Simulation summary

Within DFT-PBEsol, HfTiN₂O [I4mm] ((110) plane strained biaxially by -0.8%) (remark: without LO-TO splitting) is found to have a highest optical phonon frequency at Γ of 833 cm⁻¹.
Within DFT-PBEsol, SrPbF₄ [R3̄m] (remark: without LO-TO splitting) is found to have a highest optical phonon frequency at Γ of 304 cm⁻¹.
Within DFT-PBEsol, KNaMg₂P₂ [P4mm] (remark: without LO-TO splitting) is found to have a highest optical phonon frequency at Γ of 348 cm⁻¹.
VRuAs [F4̄3m] was studied in DFT-r2SCAN (remark: without LO-TO splitting), where its highest optical phonon frequency at Γ equals 260 cm⁻¹.
Within PET-OMat-S (machine-learned potential), In₄PAs₂Sb [I4̄2m] (remark: without LO-TO splitting) is found to have a highest optical phonon frequency at Γ of 289 cm⁻¹.
Within DFT (LDA), Li₂CdSiSe₂Te₂ [Fmm2] (remark: without LO-TO splitting) is found to have a highest optical phonon frequency at Γ of 409 cm⁻¹.
Within PET-OMat-S (machine-learned potential), AgScGa [P6₃/mmc] (remark: without LO-TO splitting) is found to have a highest optical phonon frequency at Γ of 230 cm⁻¹.
Within DFT-PBEsol, NaCl ((110) plane strained biaxially by +2.4%) (remark: without LO-TO splitting) is found to have a highest optical phonon frequency at Γ of 165 cm⁻¹. As measured, NaCl (Fm-3m) has a highest zone-centre phonon of 164 cm⁻¹ (film, far-infrared transmission).
Ca2SnO4 [Pbam] (+3% biaxial strain in the (001) plane, other dimensions held) was studied in DFT-HSE06 (remark: without LO-TO splitting), where its highest optical phonon frequency at Γ equals 599 cm⁻¹.
AgBiF₄ [I4₁/amd] ((001) plane strained biaxially by +2.4%) was studied in DFT-r2SCAN (remark: without LO-TO splitting), where its highest optical phonon frequency at Γ equals 415 cm⁻¹.
Within HISS, BaZnGe [P6₃/mmc] (at the lattice parameters of CaZnGe) (remark: without LO-TO splitting) is found to have a highest optical phonon frequency at Γ of 256 cm⁻¹.
Within HISS, YNbSi [P4/nmm] (remark: without LO-TO splitting) is found to have a highest optical phonon frequency at Γ of 328 cm⁻¹.
HfZrSi₂O₈ [I4̄] ((001) plane strained biaxially by +1.2%) was studied in DFT-r2SCAN (remark: without LO-TO splitting), where its highest optical phonon frequency at Γ equals 871 cm⁻¹. As measured, unstrained HfZrSi2O8 (alloy, I41/amd) has a highest zone-centre phonon of 1014 cm⁻¹ (Raman spectroscopy).
CaPt3B [P4mm] was studied in DFT-PBEsol (remark: without LO-TO splitting), where its highest optical phonon frequency at Γ equals 618 cm⁻¹.
Within SevenNet-0+D3(BJ) (machine-learned potential), CaPbHf₂O₆ [Imm2] (remark: without LO-TO splitting) is found to have a highest optical phonon frequency at Γ of 790 cm⁻¹.
YCrF₆ [Fm3̄m] was studied in DFT-PBEsol (remark: without LO-TO splitting), where its highest optical phonon frequency at Γ equals 642 cm⁻¹.